Simulation summary

| compound | symmetry | system | method | result | measured |
|---|---|---|---|---|---|
| rhombohedral Mo1 Se4 W1 | R3m | cell parameters taken from WMoS4 | DFT (r2SCAN) | calculated minimum vertical band gap 1.790 eV | unstrained Mo1 Se4 W1 (alloy, P63/mmc): smallest direct gap = 1.6 eV (80 K, reflectance) |
| tetragonal Co3 Cu1 Ni2 | P4/mmm | - | DFT-PBEsol | net magnetic moment μ 1.0 μ_B/atom | - |
| SrCdO2 | R-3m | - | DFT-PBEsol | bulk modulus 115 GPa | - |
| double perovskite Cs2NaScBr6 | Fm-3m | - | DFT-PBEsol | lowest optical phonon frequency at Γ (imaginary shown as negative) 13.02 1/cm | - |
| trigonal Cd1 S4 Se2 Zn5 | P3m1 | +2.25% shear deformation between [11-20] and [1-100] | DD-RSH-CAM+SOC | calculated energy band gap 2.2 eV | - |
| monoclinic Ge4 S2 Se1 Te1 | Cm | pressure: 0.5 GPa | DFT (r2SCAN) | lowest optical phonon frequency at Γ (imaginary shown as negative) 57.34 1/cm | - |
| tetragonal Ca1 Ga2 Ni1 Ru1 | I-4m2 | - | AM05 | mean atomic volume 17 Å^3/atom | - |
| trigonal Al2 In4 P1 Sb5 | P3m1 | - | PET-OMat-S (machine-learned potential) | lowest optical phonon frequency at Γ (imaginary shown as negative) 22.33 1/cm | - |